HISS+SOC predicts that the (100) AuPtLaSi2 surface (#129) (8.6 Å film) has a calculated energy gap of 0.00 eV.
HSE12s+SOC gives CoNb (#51) a calculated energy gap of 0.00 eV.
r²SCAN predicts that the (100) Bi2Pd4Sr surface (#136) (12.3 Å film) has a calculated energy gap of 0.00 eV.
GGA-PBEsol predicts that the (100) tetragonal BaO2 surface (#139) (20.8 Å film) has a calculated energy gap of 1.77 eV.
optPBE-vdW predicts that the (110) ordered In0.5Ga0.5As0.5Sb0.5 surface (#17) (17.3 Å film) has a calculated energy gap of 0.34 eV.
HSE06+D3(BJ) predicts that ZrSnTe4 (Cmc21) has a calculated energy gap of 0.64 eV.
GGA-PBEsol predicts that In5NP2Sb2 (#160) has a calculated energy gap of 0.00 eV.
LDA predicts that HfMgO3 (#148) has a calculated energy gap of 4.92 eV.
r²SCAN gives a (11-20)-cut slab of Sn2Zn2LaMg2 (about 9 Å thick (on the ordered crystal's own axes)) a calculated energy gap of 0.00 eV.
HSE predicts that the (010) TiSiO4 surface (#65) (12.6 Å film) has a calculated energy gap of 2.62 eV.
HSEsol gives the (10-10) Mn3Zr3Ge2Si surface (#189) (5.7 Å film) a calculated energy gap of 0.00 eV.
r²SCAN gives a (10-10)-cut slab of AlK2F6 (about 10 Å thick (on the ordered crystal's own axes), with Cs for the outermost K) a calculated energy gap of 0.00 eV.
GGA-PBEsol gives the (10-10) Sc2YS3 surface (#164) (12.9 Å film) a calculated energy gap of 0.00 eV.
sX-LDA gives Pb2SrF6 (#71) a calculated energy gap of 5.66 eV.
r2SCANh predicts that Cs2Ga2As2O (C2/m) has a calculated energy gap of 1.81 eV.
DD-RSH-CAM gives BeZn3SeS3 (R3m) a calculated energy gap of 4.06 eV.
HSE predicts that Cu2Tl2GeTe4 (#42) has a calculated energy gap of 0.72 eV.
r²SCAN predicts that ordered NbW0.5Mo1.5 (#65) has a calculated energy gap of 0.00 eV.
HSE gives the (010) MnTlCl3 surface (#62) (5.6 Å film) a calculated energy gap of 4.57 eV.
HSE gives the (11-20) ZnCd2Se3 surface (#156) (8.4 Å film) a calculated energy gap of 2.38 eV. Experiment gives bulk ZnCd2Se3 (alloy, P63mc) a band gap of 1.99 eV (295 K, photoluminescence).
SG4 predicts that a (110)-cut slab of NiPt2Y3 (about 12 Å thick ({110} on the underlying cubic axes), with Ir for the outermost Pt) has a calculated energy gap of 0.00 eV.
HSE gives the (110) surface of Sc5RhAu4 (P4/mmm) (7.0 Å film) a calculated energy gap of 0.00 eV.
rVV10 gives a sheet of Ti2Sn3SSe9 (Cm) (1 layer) a calculated energy gap of 0.00 eV.
HSE gives ordered ZnSe0.2Te0.8 (#119) a calculated energy gap of 2.02 eV.